PBE gives HfPbS3 (Pnma) an average volume per atom of 25 A^3/atom. Measurements on it find a volume of 23.40 Å³/atom (diffraction).
r2SCAN predicts that NaB2AsO6 (R-3) has an average volume per atom of 10 A^3/atom.
r2SCAN predicts that TaBO4 (I41/amd) has an average volume per atom of 9 A^3/atom. In experiments on it, the volume is 8.82 Å³/atom (diffraction).
r2SCAN gives AlCs3S3 (C2/m) an average volume per atom of 35 A^3/atom.